{"formula": "trigonal Ca₂F₆Sr", "sg": "No. 164", "case": "-3.6% biaxial strain parallel to (0001)", "xc": "HSE06@PBE", "calculated minimum vertical band gap [eV]": 9.663}
{"formula": "cubic ordered Zn₀.₅Cd₀.₅In₂O₄", "sg": "No. 216", "xc": "MACE-MPA-0 (machine-learned potential)", "volume [Å³ per atom]": 13.9}
{"formula": "germanium selenide", "case": "2D sheet, uniaxial ΔL/L0 = -2% along the in-plane direction orthogonal to a shortest lattice vector", "xc": "GGA-PBEsol", "electron affinity [eV]": 3.49}
{"formula": "rhombohedral ordered K₀.₅Na₀.₅F", "sg": "No. 166", "case": "+4.5% shear, axes [112̄0] and [0001]", "xc": "WC", "calculated band gap [eV]": 6.15}
{"formula": "Sr2GaTaO6", "sg": "I4/m", "case": "-1% uniaxial strain along [001]", "xc": "SCAN", "calculated band gap [eV]": 4.58}
{"formula": "trigonal Al₃AsPSb", "sg": "No. 156", "case": "P = 8 GPa", "xc": "PBEsol+D3", "volume [Å³ per atom]": 21.8}
{"formula": "orthorhombic thallium chloride", "sg": "No. 63", "case": "+1% biaxial strain parallel to (100)", "xc": "GGA-PBEsol", "volume [Å³ per atom]": 29.3, "lab value": "unstrained TlCl (Pm-3m): volume 29.68 Å³/atom (diffraction)"}
{"formula": "tetragonal ordered Ga₀.₅Al₀.₅P", "sg": "No. 115", "xc": "WC", "volume [Å³ per atom]": 20.3}
{"formula": "trigonal Ge₂Sc₂Te₅", "sg": "No. 164", "case": "P3̄m1-type order, 43% pairs of dissimilar atoms", "xc": "DFT-LDA", "remark": "doubtful: it includes the strain energy of another functional's geometry", "total energy with respect to the P3̄m1 configuration with 29% unlike-atom pairs [meV atom⁻¹]": 12.59}
{"formula": "cubic ordered In₀.₇₅Ga₀.₂₅Sb", "sg": "No. 215", "xc": "CHGNet 0.3.0 (machine-learned potential)", "volume [Å³ per atom]": 34.9}
{"formula": "hexagonal tungsten carbide", "sg": "No. 187", "xc": "GGA-PBE", "wavenumber of the lowest-lying optical phonon at the Brillouin zone centre (negative if imaginary) [cm-1]": 565.0}
{"formula": "rutile vanadium dioxide", "xc": "WC", "electronic density of states near the Fermi level (within about 0.2 eV) [states/eV per atom]": 0.475, "spin polarisation near the Fermi level [%]": 92.73, "largest local spin magnetic moment μ_spin [μ_B]": 1.000}
{"formula": "KScHf2O6", "sg": "C2/m", "xc": "GGA-PBE", "formation enthalpy [eV atom⁻¹]": -3.11}
{"formula": "triclinic In₂N₄ScY", "sg": "No. 2", "xc": "SevenNet-l3i5 (machine-learned potential)", "GH [GPa]": 84.93, "modulus of elasticity (Hill average) [GPa]": 217.3, "maximum zone-centre phonon frequency ω_max of the modelled cell [cm-1]": 552.5, "energy per atom referenced to the C2/m atomic arrangement [meV atom⁻¹]": 21.94, "Poisson's ratio (Voigt–Reuss–Hill average)": 0.279, "isotropic aggregate VP [km s⁻¹]": 6.465}
{"formula": "orthorhombic ordered NaTa₀.₅Nb₀.₅O₃", "sg": "No. 38", "case": "under uniaxial strain of +2.4% in the [010] direction", "xc": "HSE06@PBE", "calculated band gap [eV]": 4.17}
{"formula": "rhombohedral antimony", "case": "under uniaxial strain of -0.75% in the [0001] direction", "xc": "PET-OMat-S (machine-learned potential)", "volume [Å³ per atom]": 31.9, "lab value": "unstrained Sb (R-3m): volume 30.20 Å³/atom (diffraction)"}
{"formula": "WMoS4", "sg": "P-6m2", "case": "+2% biaxial strain in the (0001) plane", "xc": "PBE+D3(BJ)", "lattice strain Δd/d0 of the (0001) planes [%]": -0.662}
{"formula": "tetragonal H₂SeSi", "sg": "No. 123", "xc": "GGA-PBE", "formation enthalpy [eV atom⁻¹]": 0.23}
{"formula": "trigonal ordered In₀.₅Ga₀.₅P₀.₅Sb₀.₅", "sg": "No. 156", "case": "biaxially strained by +1.6% in the (0001) plane, cell otherwise fixed", "xc": "WC", "electronic density of states near the Fermi level (within about 0.2 eV) [states/eV per atom]": 0.160, "Fermi-surface average of vF [10⁵ m/s]": 3.358}
{"formula": "InGaAl2O6", "sg": "R3", "case": "at 7.5 GPa", "xc": "DFT-LDA", "calculated minimum vertical band gap [eV]": 3.616}
{"formula": "CoGe", "sg": "Pnma", "xc": "RPBE", "formation enthalpy [eV atom⁻¹]": -0.16}
{"formula": "trigonal Au₂GeLa₂Pb", "sg": "No. 156", "xc": "PET-MAD-S 1.6 (machine-learned potential)", "remark": "without LO-TO splitting", "ω_max(Γ) [cm-1]": 142}
{"formula": "rhombohedral tungsten disulfide", "case": "-2.25% biaxial strain parallel to (0001)", "xc": "GFN1-xTB (tight binding)", "volume [Å³ per atom]": 16.3, "lab value": "unstrained WS2 (R3m): volume 17.74 Å³/atom (diffraction)"}
{"formula": "trigonal MoSe₄Ta", "sg": "No. 164", "xc": "rev-vdW-DF2", "remark": "doubtful: it includes the strain energy of another functional's geometry", "formation enthalpy [eV atom⁻¹]": -0.71}
{"formula": "orthorhombic AsIn₅NP₃", "sg": "No. 44", "xc": "GFN1-xTB (tight binding)", "GH [GPa]": 21.21, "modulus of elasticity (Hill average) [GPa]": 57.34, "Poisson's ratio (Voigt–Reuss–Hill average)": 0.352, "calculated Vickers hardness (empirical relation) [GPa]": 3.202, "isotropic aggregate VP [km s⁻¹]": 4.274, "isotropic aggregate VS [km s⁻¹]": 2.043}
{"formula": "SnGeO2", "sg": "P4/nmm", "case": "+3% uniaxial strain along [110], other dimensions held", "xc": "rev-vdW-DF2", "strain energy Es [meV atom⁻¹]": 7.958, "uniaxial tensile stress (negative in compression) [GPa]": 5.452}
{"formula": "ferroelectric LiNbO3", "sg": "R3c", "case": "at 3 GPa", "xc": "GGA-PBE", "direction-averaged hole mass mh (harmonic mean) [m_e]": 1.895}
{"formula": "orthorhombic AlBN₂", "sg": "No. 38", "xc": "DFT-LDA", "remark": "doubtful: it includes the strain energy of another functional's geometry", "formation enthalpy [eV atom⁻¹]": -1.21}
{"formula": "CsHgAs3O6", "sg": "R3", "case": "+2% biaxial strain in the (0001) plane, other dimensions held", "xc": "TPSS", "remark": "doubtful", "average electron effective mass [m_e]": 1.13}
{"formula": "monoclinic CdHg₂Se₃", "sg": "No. 8", "xc": "Stillinger-Weber (force field)", "GH [GPa]": 22.53, "modulus of elasticity (Hill average) [GPa]": 59.09}
{"formula": "monoclinic Mg₂O₃Zn", "sg": "No. 15", "xc": "rigid-ion Morse (force field)", "volume [Å³ per atom]": 9.4}
{"formula": "hexagonal GeIr₃Si₂Ti₃", "sg": "No. 189", "xc": "RPBE", "electronic density of states near the Fermi level (within about 0.2 eV) [states/eV per atom]": 0.658}